HSE06 gives 2H-WTe2 (P63/mmc) a calculated bandgap of 1.3 eV. In the lab, WTe2 (6-layer polytype, Pmn21) shows a band gap of 0.03 eV (film, doped, 2 layers, 10 K, ARPES). r2SCAN gives Au3 Pd2 Sr3 (P-62m) a shear modulus μ of 21 GPa and a Young's modulus E of 57 GPa. r2SCAN gives zincblende magnesium telluride an average sound velocity v$_{m}$ of 2.13 km/s, a highest acoustic velocity v$_{max}$ over all propagation directions of 4.11 km/s, a speed of the slowest acoustic mode in its slowest direction of 1.48 km/s, an acoustic impedance Z (polycrystal) of 14.4 MRayl and a Cahill–Watson–Pohl κ$_{L}$,min at T = 300 K of 0.39 W/(m·K). HSE06 predicts that Zn2CoTa2O8 (C2/c) has a calculated smallest direct gap of 4.30 eV and a calculated band gap including spin-orbit coupling of 4.14 eV. r2SCAN predicts that the (100) facet of ullmannite-type BiIrTe has an ionisation energy of 4.7 eV. r2SCAN gives the (10-1) facet of Li1 O8 Sb3 (P2$_{1}$/c) a surface formation energy of 1.4 J/m2. HSE06 gives strontium bismuth titanate (Cmc2$_{1}$) a calculated bandgap of 4.1 eV. r2SCAN predicts that the (110) facet of Bi1 Rh1 Te1 (P2$_{1}$3) has a surface formation energy of 1.0 J/m2.